DFT results

Compound	Symmetry	Case	experiment	Theory	Result
TiSeTe	R3m	-	-	GGA-PBEsol	average DOS within approximately ±0.2 eV of the Fermi level 0.581 states/eV per atom; Fermi velocity averaged over the Fermi surface 2.084 10⁵ m/s
10H-ZnS	-	(0001) in-plane biaxial strain of -1.6%	unstrained ZnS (10-layer polytype, P63mc): volume = 19.76 Å³/atom (diffraction)	GGA-PBE	average volume per atom 19.7 Å³ per atom